Calculated properties

SbAsO4 (P2_1/m, #11), 2D sheet, 2 ML
functional: HSE06@PBE
calculated band-gap energy: 4.8 eV

SnHf3S6Se2, 2D sheet
functional: hybrid DFT (HSE06)
calculated band-gap energy: 0.9 eV

rock salt SnSe, (001) surface plane, film 8.9 angstroms in thickness
functional: hybrid DFT (HSE06)
remark: doubtful: the step to a band edge, which was taken from another method's bands, may not hold here
calculated band-gap energy: 0.6 eV
lab value: bulk SnSe (Pnma): band gap 0.9 eV (approximate)

HfTiS2Se2 (P2/m), sheet, 1 layer
functional: DFT-PBEsol
calculated band-gap energy: 0.0 eV

BeLiAs (P4/nmm, #129)
functional: DFT (LDA)
calculated band-gap energy: 0.9 eV

alpha-cristobalite GeO2 (P41212), (001) surface, 5.5 Å film
functional: HSE03
calculated band-gap energy: 3.5 eV
lab value: bulk GeO2 (rutile, P42/mnm): band gap 4.6 eV (single crystal, spectroscopic ellipsometry)

CdAuMg2 (Fm-3m, #225), (110) surface plane, film 7.1 angstroms in thickness
functional: RPBE
calculated band-gap energy: 0.0 eV

PdTa2Se6 (C2/m, #12), 2D sheet, 1L
functional: r2SCAN+rVV10
calculated band-gap energy: 0.0 eV
lab value: bulk PdTa2Se6 (C2/m): band gap 0 eV (a metal, no gap)